DFT results

BaSrOS (space group P4/mmm, no. 123)
functional: MS2
remark: doubtful
effective mass of electrons: 0.47 m_0

Sn2ZrTiO6 (space group Pmm2)
functional: PBEsol+U
calculated direct band gap: 1.791 eV

ordered CoS0.5Se0.5 (space group P21/m, no. 11)
functional: PBE
calculated bandgap: 0.00 eV

tantalum pentoxide (space group Cmmm, no. 65)
functional: LDA
calculated direct band gap: 2.675 eV
expt.: Ta2O5 (Amm2): band gap 4.0 eV (powder, diffuse reflectance)